compound; symmetry; experiment; method; remark; result
cubic Mn3Ga; Fm-3m; Mn3Ga (cubic D0_3, Fm-3m): saturation moment per atom = 0.133 μB (film, 300 K, on V-buffered MgO, possible atomic disorder); DFT (PBEsol); not the ground state; net spin moment 0.73 μ_B/atom
beta-MoSi2; P6222; MoSi2 (I4/mmm): volume = 13.42 Å³/atom (diffraction); DFT (PBEsol); -; mean atomic volume 13.2 Å³ per atom